DFT results

## Na2Ra in I4/mmm
r2SCAN results
net magnetic moment μ: 0.00 μ_B/atom

## Li4Pt3AuH4 in P4/mmm
vdW-DF-cx results
V/N: 9.9 Å³/atom

## K2NaAlF6 in Fm-3m
r²SCAN+rVV10 results
remark: without LO-TO splitting
highest-frequency Γ mode without LO–TO splitting: 599 cm⁻¹
expt.: highest zone-centre phonon = 590 cm⁻¹ (infrared band)

## rutile-type tantalum(IV) oxide
optB86b-vdW results
net magnetic moment μ: 0.00 μ_B/atom

## Ta2NbS6 in P-31m
r2SCAN results
rms electron velocity at the Fermi level: 5.18 10⁵ m/s
r2SCAN Drude plasma frequency averaged in the layer plane: 5.24 eV

## LiBiSnI6 in P312
r²SCAN+rVV10 results
crystallographic density D_x: 5.25 g/cm^3
energy above the lowest-energy combination of other phases: 53 meV/atom
cohesion energy: 2.47 eV per atom

## ytterbium difluoride in P-62m
r2SCAN results
ΔH_f: -4.00 eV per atom
expt.: YbF2 (Fm-3m): formation enthalpy = -1184 kJ/mol (298 K)

## LiCuAl in Pnma, wavelength: 633, thickness: 10
r²SCAN, for the best-conducting or the mean polarisation results
lowest plasmon energy (best-conducting or mean polarization): 14.59 eV